| compound | space group | system | theory | remark | result | experiment |
|---|---|---|---|---|---|---|
| TaMoRu3Pt3 | P-6m2 | Pd substituting for Pt, 1 in 9 | PBEsol | - | substitution energy E_sub 0.48 eV | - |
| BaMg₆Zn₄ | P6̄m2 | Cu-for-Zn substitution (Cu_Zn) (8-fold site), 1 out of 12 | r²SCAN+SOC | - | density of states within about 0.4 eV of the Fermi energy 0.402 states/eV per atom | - |
| Cd₂MgSSe₂ | Cmc2₁ | Te-for-Se substitution (Te_Se), 1 out of 12 | GW (G0W0@r²SCAN) | - | theoretical widest DOS gap near the Fermi level EF 2.430 eV; theoretical HOMO-LUMO energy gap ΔEHL 2.430 eV | - |
| Cr₂La₃N₆(101) | I4/mmm | thickness t = 3.7 Å | PBEsol+SOC | doubtful | magnetic moment 0.27 Bohr magnetons per atom | - |
| ClEu₂H₃ | P3̄m1 | - | LDA (VWN) | - | maximum local spin moment 6.803 Bohr magnetons | - |
| LuPO4 | P4/nbm | - | r²SCAN+rVV10 | - | V/N 10.3 A^3/atom | LuPO4 (I41/amd): volume 11.45 Å³/atom (diffraction) |
| RuSi₂Ta₂ | C2/m | neutral missing Si atom (v_Si), 30-site supercell, all Δμ = 0 relative to the elemental phases | HSE06 | doubtful: it includes the strain energy of another functional's geometry | formation energy 3.68 eV | - |
| AgAuTe(001) | C2/m | thickness t = 11.1 Å | r²SCAN | - | γ_surf 0.31 J m-2 | - |
| CoGaHfRh(110) | F4̄3m | thickness t = 6.5 Å | PBEsol | - | magnetic moment 0.00 Bohr magnetons per atom | - |
| Ni₅V | C2/m | - | PBEsol | - | density of states within about 0.4 eV of the Fermi energy 1.115 states/eV per atom | - |
| AmCl3 | P63/m | neutral Li interstitial, 24-atom cell | r²SCAN | doubtful: the cells may be in different spin or electronic states, so their differences needn't come from the stated change | density of states within about 0.4 eV of the Fermi energy 0.475 states/eV per atom | - |
| CoIrSi₄ | P4/mmm | Au-for-Ir substitution (Au_Ir), 1 out of 4 | PBEsol | - | density of states within about 0.4 eV of the Fermi energy 0.280 states/eV per atom | - |
| GeSc | C2/c | As-for-Ge substitution (As_Ge), 1 out of 14 | MACE-MPA-0 (machine-learned potential) | - | substitution energy E_sub -0.45 eV | - |
| Ag₂RhZn₅(100) | I4/mmm | thickness t = 9.8 Å | r²SCAN | - | mean nearest-neighbour distance 2.609 angstrom; slab thickness d between the centres of the outermost atoms 8.097 angstrom; shortest interatomic contact 2.490 angstrom | - |
| CsCuRb₄Sb₂ | R3̄m | - | r²SCAN | - | E_f -0.48 eV/atom | - |
| Co₂La₂Mg(100) | P4/mbm | thickness t = 10.9 Å | rVV10 | - | theoretical energy band gap 0.00 eV | - |